Calculated properties

compound & symmetry & case & functional & result & experiment \\
\hline
tetragonal CsK$_2$OI & P4/mmm, No. 123 & - & hybrid DFT (HSE06) & density 3.437 g/cm3; mean NN distance 2.973 angstrom; unit-cell parameter a 5.413 angstrom; c 5.837 angstrom; mean separation ⟨d⟩ between potassium and its 2 closest neighbors 2.707 angstrom; mean separation ⟨d⟩ between cesium and its 2 closest neighbors 2.918 angstrom & - \\
hexagonal YNiP & P6$_3$/mmc, No. 194 & - & DFT (r2SCAN) & density 5.877 g/cm3; mean NN distance 2.475 angstrom; unit-cell parameter a 3.862 angstrom; c 7.812 angstrom; ⟨d⟩ from the P site to its 3 NNs 2.230 angstrom & - \\
rhombohedral SrCa$_3$Ag$_6$Ga$_2$ & R3m, No. 160 & - & DFT (r2SCAN) & density 6.273 g/cm3; mean NN distance 2.964 angstrom; unit-cell parameter a 5.771 angstrom; c 27.39 angstrom; ⟨d⟩ from the Ag site to its 6 NNs 2.865 angstrom & - \\
Sr2CuO2Br & R-3m & - & DFT (r2SCAN) & density 4.357 g/cm3; mean NN distance 2.248 angstrom; unit-cell parameter a 4.043 angstrom; c 28.32 angstrom; ⟨d⟩ from the Br site to its 6 NNs 3.269 angstrom & a = 4.024, c = 28.511 Å (diffraction) \\
L12 MnNi$_3$ & - & -0.8% isotropic strain within the (001) plane & DFT (r2SCAN) & density 8.652 g/cm3; mean NN distance 2.489 angstrom; shortest Ni nearest-neighbour distance 2.489 angstrom; distance from nickel to the furthest atom in its first coordination sphere 2.510 angstrom; (001) out-of-plane strain 0.880 % & - \\
Hg2SiGeP4 & I-4 & - & DFT (r2SCAN) & density 5.969 g/cm3; mean NN distance 2.343 angstrom; unit-cell parameter a 5.692 angstrom; c 10.75 angstrom; ⟨d⟩ from the Si site to its 4 NNs 2.260 angstrom & - \\
monoclinic KGaGeSe$_2$S$_2$ & C2, No. 5 & - & DFT (r2SCAN) & density 3.438 g/cm3; mean NN distance 2.406 angstrom; unit-cell parameter a 9.386 angstrom; lattice parameter b 8.559 angstrom; c 6.592 angstrom; angle between the a and c axes of the conventional cell 132.6 ° & - \\
tetragonal MgCdZn$_2$ & I4/mmm, No. 139 & - & DFT (r2SCAN) & density 6.311 g/cm3; mean NN distance 2.895 angstrom; unit-cell parameter a 4.204 angstrom; c 7.962 angstrom; ⟨d⟩ from the Cd site to its 12 NNs 2.921 angstrom & - \\
tetragonal LaAgTe & P4/nmm, No. 129 & - & DFT (r2SCAN) & density 6.971 g/cm3; mean NN distance 3.215 angstrom; unit-cell parameter a 4.461 angstrom; c 8.963 angstrom; ⟨d⟩ from the Ag site to its 8 NNs 3.226 angstrom & - \\
triclinic Li$_4$Te$_3$S & P1, No. 1 & - & DFT (r2SCAN) & density 3.639 g/cm3; mean NN distance 2.616 angstrom; unit-cell parameter a 4.775 angstrom; lattice parameter b 6.308 angstrom; c 6.936 angstrom; average nearest-neighbor distance for sulfur atoms 2.490 angstrom & - \\
orthorhombic Hf$_3$TiC$_2$N$_2$ & Cmmm, No. 65 & - & DFT (r2SCAN) & density 11.41 g/cm3; mean NN distance 2.235 angstrom; unit-cell parameter a 6.414 angstrom; lattice parameter b 8.979 angstrom; c 3.213 angstrom; ⟨d⟩ from the Ti site to its 6 NNs 2.244 angstrom & - \\
cubic Rb$_2$LiLuF$_6$ & Fm$\bar{3}$m, No. 225 & - & hybrid DFT (HSE06) & density 4.948 g/cm3; mean NN distance 2.314 angstrom; unit-cell parameter a 8.557 angstrom; ⟨d⟩ from the Lu site to its 6 NNs 2.144 angstrom & - \\
monoclinic PbTiAlSnO$_6$ & Pm, No. 6 & - & DFT (r2SCAN) & density 6.614 g/cm3; mean NN distance 1.928 angstrom; unit-cell parameter a 5.698 angstrom; lattice parameter b 3.693 angstrom; c 6.056 angstrom; angle between the a and c axes of the conventional cell 101.9 ° & - \\
orthorhombic ScInN$_2$ & Pmmm, No. 47 & - & DFT (r2SCAN) & density 6.454 g/cm3; mean NN distance 2.270 angstrom; unit-cell parameter a 3.253 angstrom; lattice parameter b 4.593 angstrom; c 9.701 angstrom; ⟨d⟩ from the In site to its 6 NNs 2.317 angstrom & - \\
trigonal In$_3$GaAl$_2$As$_6$ & P3m1, No. 156 & - & DFT (r2SCAN) & density 4.963 g/cm3; mean NN distance 2.514 angstrom; unit-cell parameter a 4.152 angstrom; c 20.57 angstrom; ⟨d⟩ from the As site to its 4 NNs 2.554 angstrom & - \\
KCdSbBr6 & P312 & - & DFT (r2SCAN) & density 3.865 g/cm3; mean NN distance 2.850 angstrom; unit-cell parameter a 7.225 angstrom; c 7.152 angstrom; mean separation ⟨d⟩ between bromine and its 2 closest neighbors 2.807 angstrom & - \\
Ba2SiO4 & I4/mmm & - & DFT (r2SCAN) & density 6.222 g/cm3; mean NN distance 2.069 angstrom; unit-cell parameter a 3.883 angstrom; c 12.99 angstrom; ⟨d⟩ from the Ba site to its 9 NNs 2.739 angstrom & Ba2SiO4 (Pnma): density = 5.4 g/cm³ \\
monoclinic BeCdZn$_2$Se$_4$ & Cm, No. 8 & - & DFT (r2SCAN) & density 5.203 g/cm3; mean NN distance 2.371 angstrom; unit-cell parameter a 13.31 angstrom; lattice parameter b 3.981 angstrom; c 6.941 angstrom; angle between the a and c axes of the conventional cell 99.64 ° & - \\
trigonal V$_3$Ta$_2$NbC$_6$ & P$\bar{3}$m1, No. 164 & - & DFT (r2SCAN) & density 9.323 g/cm3; mean NN distance 2.142 angstrom; unit-cell parameter a 3.067 angstrom; c 14.86 angstrom; ⟨d⟩ from the V site to its 6 NNs 2.125 angstrom & - \\
tetragonal AgAuCu$_2$Sn$_8$ & I4/mmm, No. 139 & - & DFT (r2SCAN) & density 8.019 g/cm3; mean NN distance 2.822 angstrom; unit-cell parameter a 6.562 angstrom; c 13.29 angstrom; ⟨d⟩ from the Ag site to its 8 NNs 2.908 angstrom & - \\
tetragonal VNb$_2$ & I4/mmm, No. 139 & - & DFT (r2SCAN) & density 7.958 g/cm3; mean NN distance 2.739 angstrom; unit-cell parameter a 3.191 angstrom; c 9.704 angstrom; ⟨d⟩ from the Nb site to its 14 NNs 2.967 angstrom & - \\
monoclinic BaAuSi$_2$P$_3$ & P2$_1$/m, No. 11 & - & DFT (r2SCAN) & density 4.860 g/cm3; mean NN distance 2.433 angstrom; unit-cell parameter a 4.723 angstrom; lattice parameter b 10.48 angstrom; c 6.994 angstrom; angle between the a and c axes of the conventional cell 107.4 ° & - \\
tetragonal Ti$_4$IrAu & P4/mmm, No. 123 & - & DFT (r2SCAN) & density 9.944 g/cm3; mean NN distance 2.746 angstrom; unit-cell parameter a 3.037 angstrom; c 10.51 angstrom; ⟨d⟩ from the Au site to its 8 NNs 2.843 angstrom & - \\
SrYAgSe3 & Cmcm & - & hybrid DFT (HSE06) & density 5.597 g/cm3; mean NN distance 2.742 angstrom; unit-cell parameter a 4.180 angstrom; lattice parameter b 13.81 angstrom; c 10.71 angstrom; ⟨d⟩ from the Ag site to its 4 NNs 2.619 angstrom & - \\